RuGe₂ (space group Fm3̄m), on the lattice of RuCu2 / GGA-PBEsol (remark: doubtful) / mean magnitude of the group velocity on the Fermi surface: 4.997 10⁵ m/s
Al₂TaBiO₈ (space group P2) / r2SCAN+rVV10 (remark: doubtful) / directional harmonic mean hole mass ⟨1/mh*⟩⁻¹: 2.172 m_0
ScAl5N6 (space group C2/m), -1% uniaxial strain along [010] / HSE / calculated smallest valence-to-conduction band gap at the same k-point: 4.712 eV
double perovskite LiSr₂ReO₆ (space group Fm3̄m), +1% uniaxial strain along [111] / r²SCAN / mean atomic volume: 12.2 Å3/atom
ordered InGa₀.₅Al₀.₅O₃ (space group R3) / SevenNet-l3i5 (machine-learned potential) / elastic tensor component C44: 70.33 GPa / Hill-averaged Poisson ratio: 0.315 / vL (polycrystal): 6.756 km/s / transverse sound velocity vt of the polycrystalline aggregate: 3.514 km/s / ΘD (elastic): 522.5 K
CaCN₂ (calcium cyanamide) (space group R3̄m), -0.5% biaxial strain in the (0001) plane / r²SCAN / calculated smallest valence-to-conduction band gap at the same k-point: 4.805 eV
Mn₃PtN (space group P4̄m2) / GGA-PBEsol / mean density of states in a window of roughly ±0.4 eV centred on EF: 0.819 states/eV per atom / maximum site-projected spin moment: 2.816 μB
Bi (space group P4/nmm), at 0.5 GPa / SCAN (remark: doubtful) / mean atomic volume: 33.7 Å3/atom; vs experiment: Bi (R-3m) at ambient pressure: volume = 35.39 Å³/atom (diffraction)
InGaAlSb₃ (space group P3m1) / GGA-PBEsol (remark: without LO-TO splitting) / maximum zone-center phonon frequency (no LO-TO splitting): 302 1/cm
SnS₂ (tin disulfide) (space group Fd3̄m) / r²SCAN / mean atomic volume: 23.7 Å3/atom
Ba₂LaAg₅S₆ (space group C2/m), -2.4% biaxial strain in the (001) plane / GGA-PBEsol / mean atomic volume: 22.2 Å3/atom; vs experiment: unstrained Ba2LaAg5S6 (C2/m): volume = 23.47 Å³/atom (diffraction)
Cs₂TeI₆ (cesium tellurium iodide) (space group Fm3̄m) / GGA-PBE / mean atomic volume: 49.0 Å3/atom
ordered Ga₀.₇₅Al₀.₂₅P₀.₂₅As₀.₇₅ (space group Cm) / PET-OMAD-S (machine-learned potential) / heat of formation: -0.36 eV per atom
Si₂CGe (space group P3m1), +1% biaxial strain in the (0001) plane / PW91 / mean density of states in a window of roughly ±0.2 eV centred on EF: 0.127 states/eV per atom
KCl (potassium chloride), at 4 GPa / optB88-vdW (remark: without LO-TO splitting) / maximum zone-center phonon frequency (no LO-TO splitting): 200 1/cm; vs experiment: KCl (Fm-3m) at ambient pressure: highest zone-centre phonon = 145.4 cm⁻¹
ordered BaTi₀.₅Hf₀.₅O₃ (space group P4/mmm), at 4 GPa / MACE-MPA-0 (machine-learned potential) / mean atomic volume: 13.7 Å3/atom
Co3Ni3Cu2 (space group Pmm2), -1% biaxial strain in the (100) plane / EAM (force field) / strain-induced change in total energy: 2.260 meV per atom / mean biaxial stress (tension positive): -3.271 GPa
GeSi5N8 (space group Pm), +1.5% uniaxial strain along [010] / GFN1-xTB (tight binding) / mean atomic volume: 11.7 Å3/atom
Co₃Ni₂Pd (space group P3̄m1) / GGA-PBE / total magnetic moment per atom: 1.13 Bohr magnetons per atom
Ca₂In₃As₃ (space group P4mm), +1% uniaxial strain along [110], other dimensions held / GGA-PBEsol / mean density of states in a window of roughly ±0.2 eV centred on EF: 0.287 states/eV per atom / strain-induced change in total energy: 0.570 meV per atom / uniaxial stress (tension positive): 0.773 GPa
Ag₃CuIn₈ (space group C222), -2.4% uniaxial strain along [100] / GGA-PBE / mean density of states in a window of roughly ±0.4 eV centred on EF: 0.401 states/eV per atom / uniaxial stress (tension positive): -0.559 GPa
TiNiSi2 (space group P4/mmm), +3% biaxial strain in the (001) plane, other dimensions held / LDA / lowest optical phonon frequency at Γ (imaginary shown as negative): 67.38 1/cm
FeAl₂F₉ (space group P3̄m1), -1% biaxial strain in the (0001) plane / GGA-PBE / mean atomic volume: 13.0 Å3/atom
In2AlSb3 (space group P3m1), +1% uniaxial strain along [11-20] / LDA / strain-induced change in total energy: 0.506 meV per atom / uniaxial stress (tension positive): 0.660 GPa
CdI2-type hafnium diselenide, -3% biaxial strain in the (0001) plane / PET-MAD-S 1.6+D3(BJ) (machine-learned potential) / mean atomic volume: 23.8 Å3/atom
PtCdS₂ (space group P4/mmm) / GGA-PBEsol (remark: without LO-TO splitting) / maximum zone-center phonon frequency (no LO-TO splitting): 297 1/cm
CsCl-type IrAl / LAK (remark: without LO-TO splitting) / maximum zone-center phonon frequency (no LO-TO splitting): 297 1/cm
Tl₄As₃ (space group R3̄m) / PET-OMat-S (machine-learned potential) / elastic tensor component C44: 9.79 GPa / Hill-averaged Poisson ratio: 0.373 / vL (polycrystal): 2.168 km/s / transverse sound velocity vt of the polycrystalline aggregate: 0.974 km/s / ΘD (elastic): 108.2 K
SnAs2Te4 (space group I-4m2) / PET-OMAD-S (machine-learned potential) / mean atomic volume: 28.9 Å3/atom
Li₂ZnSnS₄ (space group Pmn2₁) / SCAN (remark: doubtful: it includes the strain energy of another functional's geometry) / E − E(I4̄): 5.31 meV per atom
Na₃AsS₄ (sodium thioarsenate) (space group P4̄2₁c), +2.4% biaxial strain in the (100) plane / GGA-PBE / strain-induced change in total energy: 2.928 meV per atom / mean biaxial stress (tension positive): 0.991 GPa
PbSnBr₄ (space group P4/nmm) / LDA (remark: doubtful: it includes the strain energy of another functional's geometry) / heat of formation: -0.92 eV per atom